formula & symmetry & system & experiment & method & calculated band gap E$_g$ [eV] \\
\hline
dialuminum triselenide (Al$_2$Se$_3$) & R-3c & - & Al2Se3 (α): band gap 3.1 eV & HSE & 2.20 \\
MgSc2Al & Fm-3m & - & - & HSE & 0.00 \\
SrWS$_4$ & I4$_1$/a & - & - & DD-RSH-CAM & 2.50 \\
YNiSb & P63/mmc & on the lattice of YNiAs & - & WC & 0.00 \\
LiC$_2$HO$_2$ & P-1 & ε = +3% along [100], all other strain components zero & - & LMBJ & 4.43 \\
antifluorite dimagnesium silicide & - & - & band gap 0.77 eV (extrapolated to 0 K) & r2SCAN0 & 1.35 \\
ordered Mg$_{0.8}$Zn$_{0.2}$S$_{0.6}$Se$_{0.4}$ & Cm & - & - & HSE & 3.60 \\
SrHfP$_2$O$_8$ & C2/m & - & - & HISS & 7.57 \\
IrRh$_3$ & Pmmm & - & - & WC & 0.00 \\
Ta$_2$Cu & I4/mmm & in the unit cell of Ta$_2$Pt & - & AM05 & 0.00 \\
Ga2AlPAs2 & P3m1 & +0.75% biaxial strain in the (0001) plane & - & RS-DDH & 1.65 \\
cobalt monosilicide (CoSi) & Immm & sheared by +1.12% between the [010] and [001] axes & - & HISS & 0.00 \\
CaAg$_5$ & F-43m & - & - & r2SCAN-L & 0.00 \\
VWNbRu & F-43m & - & - & r²SCAN & 0.00 \\
Ga$_4$Al$_2$BSb$_7$ & R3m & - & - & HSE & 0.00 \\
CuAu-I Ga$_{0.5}$Al$_{0.5}$As & - & - & - & B1WC & 1.91 \\
Ir$_2$Pt & Immm & in the unit cell of Ir$_2$Ni & - & GGA-PBEsol & 0.00 \\
Ti$_2$ZrMoN$_4$ & P-6m2 & - & - & HSE12+SOC & 0.00 \\
discandium carbide (Sc$_2$C) & P-3m1 & (0001) in-plane biaxial strain of -0.5% & - & HSE & 0.00 \\
Zn$_4$AsPN$_6$ & Cm & - & - & WC & 2.06 \\
CaAl$_2$Se$_3$S & Ccc2 & - & - & GGA-PBEsol & 2.92 \\
Li4Sr3Sn2N6 & C2/m & - & - & LAK & 2.25 \\
TiNiSi & C2/m & - & - & HSE03 & 0.00 \\
NaZnBi & P63mc & on the lattice of NaZnSb & - & r²SCAN & 0.00 \\